First-principles data

Compound & Symmetry & System & Method & Result & expt. \\
\hline
GaB3N2As2 & Pmm2, No. 25 & - & HSEsol & computed smallest direct gap 0.447 eV & - \\
YSc3InN5 (yttrium scandium indium nitride) & Imm2, No. 44 & - & evGW0@PBEsol & computed smallest direct gap 1.685 eV; optical transition energy (median) 6.099 eV & - \\
Rb3AsS4 (rubidium tetrathioarsenate) & I-43m, No. 217 & - & DFT (LDA) & computed smallest direct gap 1.932 eV & - \\
ordered Mg0.5Zn0.5S & P-4m2, No. 115 & +1.5% biaxial strain in the (001) plane, other dimensions held & evGW0@PBEsol & computed smallest direct gap 4.071 eV & - \\
face-centered cubic argon & - & - & DFT (LDA) & computed smallest direct gap 8.105 eV & band gap 14.15 eV (fcc) \\
X2-yttrium orthosilicate & C2/c, No. 15 & - & r²SCANh & computed smallest direct gap 6.272 eV & optical gap 6.69 eV (8 K) \\
Sr2CaI6 (strontium calcium iodide) & C2/m, No. 12 & - & HSE06+D3 & computed smallest direct gap 4.891 eV & - \\
Sr4N2FI & R-3m, No. 166 & on the lattice of Sr4N2FBr & DFT-HSE06 & computed smallest direct gap 2.917 eV & - \\
PbCdSe2 (lead cadmium selenide) & P3m1, No. 156 & at 6 GPa & DFT-HSE06 & computed smallest direct gap 1.547 eV; hole effective mass mh* harmonically averaged over directions 0.737 m_e & - \\
TeS & P1, No. 1 & at 0.5 GPa & DFT-PBEsol & computed smallest direct gap 0.608 eV & - \\
Cd3MgSeTe3 & P3m1, No. 156 & -1.2% biaxial strain in the (0001) plane & HSEsol & computed smallest direct gap 1.267 eV; optical transition energy (median) 5.292 eV & - \\
Al3Ga5Te3Se5 & P3m1, No. 156 & - & HSE06+D3 & computed smallest direct gap 1.265 eV; hole effective mass mh* harmonically averaged over directions 0.288 m_e & - \\
ordered Hf0.75Ti0.25O2 & R-3m, No. 166 & at 8 GPa & DFT-HSE06 & computed smallest direct gap 3.768 eV & - \\
YTaIr2Sb2 (yttrium tantalum iridium antimonide) & Pmn2_1, No. 31 & - & r²SCAN+rVV10 & computed smallest direct gap 1.425 eV & - \\
SnH8 (tin hydride) & I-4m2, No. 119 & at 1 GPa & GW (G₀W₀@HSE06) & computed smallest direct gap 8.770 eV & - \\
TiSi3O8 & P2/m, No. 10 & +1.5% biaxial strain in the (001) plane, other dimensions held & revTPSS & computed smallest direct gap 1.205 eV & - \\
C14H14N4O6 & P-1 & at 1.5 GPa & evGW@r²SCAN & computed smallest direct gap 5.351 eV & - \\
ZnBa3As2O & P4/mmm, No. 123 & at 0.5 GPa & GLLB-SC & computed smallest direct gap 1.677 eV & - \\
RhTeBr & R3m, No. 160 & - & DFT-HSE06 & computed smallest direct gap 2.071 eV; hole effective mass mh* harmonically averaged over directions 0.807 m_e & - \\
TlAuCdS2 (thallium gold cadmium sulfide) & P2/c, No. 13 & - & DFT-HSE06 & computed smallest direct gap 2.218 eV & - \\
Y2SSe2 & R3m & - & DD-RSH-CAM & computed smallest direct gap 3.721 eV & - \\
AgBGeO4 & I-4, No. 82 & - & DFT-HSE06 & computed smallest direct gap 4.205 eV; optical transition energy (median) 12.71 eV & - \\
LaInCu2Te4 & P2/m & - & DFT-HSE06 & computed smallest direct gap 0.487 eV; optical transition energy (median) 3.524 eV & - \\
Ca3In2O6 & I4/mmm & - & LAK & computed smallest direct gap 2.780 eV & - \\